Simulation summary

DFT-r2SCAN predicts that RbNaIrF6 (space group P312, no. 149) has a unit-cell edge length a of 5.687 Å and a length of lattice vector c of 5.923 Å. DFT-HSE06 predicts that Hg2ZnTe3 (space group Cc) has a unit-cell edge length a of 7.853 Å, a unit cell dimension b of 13.63 Å, a length of lattice vector c of 7.853 Å, a density of 7.114 g/cm^3, a mean NN distance of 2.723 Å and a conventional unit cell angle β of 109.3 °. DFT-r2SCAN gives a tantalum substitutional on titanium (Ta_Ti) (site 1 of 2) in Ti2MoC3 (space group Pnma, no. 62) (1 in every 16 substituted) a unit-cell edge length a of 6.136 Å, a unit cell dimension b of 4.345 Å, a length of lattice vector c of 9.188 Å, an average distance from the dopant site to its 6 nearest neighbors of 2.179 Å and a ΔV/V (per-atom volumes) of 0.576 %. r2SCAN+D3(BJ) gives an antimony substitutional on tellurium (Sb_Te) (next to 1 Hg and 3 Zn) in ordered Hg0.5Zn0.5S0.5Te0.5 (space group P2, no. 3) (dopant: Sb, 16.7%) a unit-cell edge length a of 7.327 Å, a unit cell dimension b of 4.210 Å, a length of lattice vector c of 9.463 Å, an average distance from the dopant site to its 4 nearest neighbors of 2.660 Å and a ΔV/V (per-atom volumes) of -0.020 %. DFT-r2SCAN gives an arsenic substitutional on sulfur (As_S) (site 1 of 2) in Cs2Ni3S4 (space group P63/mmc, no. 194) (1 in every 16 substituted) a unit-cell edge length a of 5.851 Å, a length of lattice vector c of 15.34 Å, an average distance from the dopant site to its 3 nearest neighbors of 2.317 Å and a ΔV/V (per-atom volumes) of 0.723 %. In experiments on LaVOSe2 (C2/m), a = 11.711, b = 3.886, c = 8.436 Å (single crystal, single-crystal X-ray diffraction, on the paper's own axes). DFT-r2SCAN predicts that LaVOSe2 (space group C2/m, no. 12) has a unit-cell edge length a of 11.75 Å, a unit cell dimension b of 3.889 Å, a length of lattice vector c of 8.490 Å, a density of 6.228 g/cm^3, a mean NN distance of 2.367 Å and a conventional unit cell angle β of 90.09 °. DFT-PBEsol predicts that a (11-20) surface slab of iridium monoboride (~14 Å thick) has a unit-cell edge length a of 2.694 Å, a unit cell dimension b of 5.230 Å, a mean NN distance of 2.152 Å and an out-of-plane distance between the outermost atoms of 11.98 Å. DFT-HSE06 predicts that YTaN2O (space group Pmc21, no. 26) has a unit-cell edge length a of 3.655 Å, a unit cell dimension b of 6.137 Å, a length of lattice vector c of 5.777 Å, a density of 8.044 g/cm^3, a mean NN distance of 2.022 Å and a minimum nearest-neighbour distance of 1.897 Å. DFT-r2SCAN predicts that Ti3NbC2N2 (space group R3m) has a unit-cell edge length a of 3.060 Å, a length of lattice vector c of 29.96 Å, a density of 5.917 g/cm^3, a mean NN distance of 2.143 Å and a minimum nearest-neighbour distance of 2.118 Å. DFT-PBEsol predicts that TlMo2O2Cl7 (space group P-1, no. 2) has a unit-cell edge length a of 6.955 Å, a unit cell dimension b of 9.230 Å and a length of lattice vector c of 9.958 Å. DFT-r2SCAN gives a tin substitutional on bismuth (Sn_Bi) in Na2YBiTe4 (space group P2/m, no. 10) (1 in every 4 substituted) a unit-cell edge length a of 7.734 Å, a unit cell dimension b of 4.432 Å, a length of lattice vector c of 7.940 Å, an average distance from the dopant site to its 6 nearest neighbors of 3.089 Å and a ΔV/V (per-atom volumes) of -0.594 %. DFT-r2SCAN gives Y2BiO2 (space group Fmmm, no. 69) a unit-cell edge length a of 5.470 Å, a unit cell dimension b of 5.472 Å, a length of lattice vector c of 13.48 Å, a density of 6.893 g/cm^3, a mean NN distance of 2.491 Å and a mean bond length at the Bi site for 20-fold coordination of 3.750 Å. Experiment gives Ba2VO4 (P21/c) a = 6.019 Å (powder, Guinier XRD, on the paper's own axes). DFT-HSE06 gives Ba2VO4 (space group P21/c, no. 14) a unit-cell edge length a of 6.144 Å, a unit cell dimension b of 7.668 Å, a length of lattice vector c of 11.64 Å and a conventional unit cell angle β of 117.6 °. DFT-r2SCAN gives a manganese substitutional on molybdenum (Mn_Mo) (next to 12 Al) in Mo2NiAl5 (space group P4/mmm, no. 123) (1 in every 8 substituted) (remark: doubtful: the cells may be in different spin or electronic states, so their differences needn't come from the stated change) a unit-cell edge length a of 3.758 Å, a length of lattice vector c of 8.112 Å, an average distance from the dopant site to its 12 nearest neighbors of 2.779 Å and a ΔV/V (per-atom volumes) of -0.069 %. DFT-r2SCAN gives TiMo2SiC4 (space group P3m1, no. 156) a unit-cell edge length a of 3.310 Å, a length of lattice vector c of 10.36 Å, a density of 5.336 g/cm^3, a mean NN distance of 1.976 Å and a minimum nearest-neighbour distance of 1.933 Å. r2SCAN+rVV10 gives a tellurium substitutional on hafnium (Te_Hf) in 1T-hafnium disulfide (1 in every 9 substituted) a unit-cell edge length a of 3.655 Å, a length of lattice vector c of 5.881 Å, an average distance from the dopant site to its 6 nearest neighbors of 2.620 Å and a ΔV/V (per-atom volumes) of 1.355 %. DFT-r2SCAN predicts that a lead substitutional on aluminum (Pb_Al) (8-fold site) in RhCo2NiAl4 (space group R-3m, no. 166) (dopant: Pb, 6.25%) has a unit-cell edge length a of 4.131 Å, a length of lattice vector c of 20.26 Å, an average distance from the dopant site to its 8 nearest neighbors of 2.611 Å and a ΔV/V (per-atom volumes) of 3.098 %. DFT-r2SCAN predicts that an antimony substitutional on iron (Sb_Fe) in CuAl2-type iron digermanide (1 in every 8 substituted) has a unit-cell edge length a of 6.089 Å, a length of lattice vector c of 5.065 Å, an average distance from the dopant site to its 10 nearest neighbors of 2.799 Å and a ΔV/V (per-atom volumes) of 9.020 %. DFT-r2SCAN gives MgLa2Pt3Zn4 (space group C222, no. 21) a unit-cell edge length a of 5.787 Å, a unit cell dimension b of 5.793 Å and a length of lattice vector c of 11.76 Å. r2SCAN+rVV10 predicts that Cr substituting for Nb (next to 6 S) in Nb2Pt3S6Se4 (space group P3m1) (1 in 6) has a unit-cell edge length a of 3.545 Å, a length of lattice vector c of 28.12 Å, an average distance from the dopant site to its 6 nearest neighbors of 2.442 Å and a ΔV/V (per-atom volumes) of -0.014 %. DFT-r2SCAN gives YSc2N3 (space group P-3m1, no. 164) a unit-cell edge length a of 3.283 Å and a length of lattice vector c of 8.041 Å. DFT-r2SCAN gives Zn substituting for Ga (next to 2 As and 2 Bi) in Ga4As3Bi (space group C2) (1 in 24) a unit-cell edge length a of 8.289 Å, a unit cell dimension b of 11.80 Å, a length of lattice vector c of 4.069 Å, an average distance from the dopant site to its 4 nearest neighbors of 2.529 Å and a ΔV/V (per-atom volumes) of -0.370 %. DFT-r2SCAN predicts that BaCu2In (space group R-3m, no. 166) has a unit-cell edge length a of 4.518 Å and a length of lattice vector c of 17.06 Å. DFT-PBEsol predicts that Pd substituting for Ni (site 2 of 2) in CoPt4Ni2Cu (space group P4mm) (12.5% Pd) has a unit-cell edge length a of 2.689 Å, a length of lattice vector c of 14.51 Å, an average distance from the dopant site to its 12 nearest neighbors of 2.672 Å and a ΔV/V (per-atom volumes) of 1.036 %. r2SCAN+rVV10 gives an arsenic substitutional on sulfur (As_S) (site 5 of 8) in TiSnPt2S8 (space group P3m1, no. 156) (1 in every 32 substituted) a unit-cell edge length a of 3.561 Å, a length of lattice vector c of 21.71 Å, an average distance from the dopant site to its 3 nearest neighbors of 2.457 Å and a ΔV/V (per-atom volumes) of -1.076 %. r2SCAN+D3(BJ) gives HfTiPt2Se8 (space group C2) a unit-cell edge length a of 12.28 Å, a unit cell dimension b of 7.085 Å and a length of lattice vector c of 6.348 Å. DFT-r2SCAN gives TiIr4Al5 (space group P4/mmm, no. 123) a unit-cell edge length a of 2.950 Å, a length of lattice vector c of 16.07 Å, a density of 11.30 g/cm^3, a mean NN distance of 2.606 Å and a minimum nearest-neighbour distance of 2.576 Å. DFT-r2SCAN gives Ag substituting for Rh (site 2 of 3) in IrRh5Pt4 (space group P4/mmm) (20% Ag) a unit-cell edge length a of 2.741 Å, a length of lattice vector c of 19.65 Å, an average distance from the dopant site to its 12 nearest neighbors of 2.848 Å and a ΔV/V (per-atom volumes) of 2.285 %. DFT-r2SCAN gives V4GaC2 (space group Cmcm, no. 63) a unit-cell edge length a of 3.044 Å, a unit cell dimension b of 9.899 Å and a length of lattice vector c of 10.40 Å. r2SCAN+rVV10 gives a gold substitutional on tungsten (Au_W) in 2H-tungsten ditelluride (space group P63/mmc, no. 194) (1 in every 8 substituted) a unit-cell edge length a of 3.536 Å, a length of lattice vector c of 14.55 Å, an average distance from the dopant site to its 6 nearest neighbors of 2.921 Å and a ΔV/V (per-atom volumes) of 2.653 %. DFT-r2SCAN predicts that a phosphorus substitutional on sulfur (P_S) in RaSrS2 (space group R-3m, no. 166) (1 in every 14 substituted) has a unit-cell edge length a of 4.490 Å, a length of lattice vector c of 21.97 Å, an average distance from the dopant site to its 6 nearest neighbors of 3.228 Å and a ΔV/V (per-atom volumes) of 0.706 %. r2SCAN+D3(BJ) predicts that TiSn2TaS8 (space group P2/m, no. 10) has a unit-cell edge length a of 5.791 Å, a unit cell dimension b of 3.518 Å, a length of lattice vector c of 12.70 Å, a density of 4.639 g/cm^3, a mean NN distance of 2.474 Å and a conventional unit cell angle β of 90.16 °.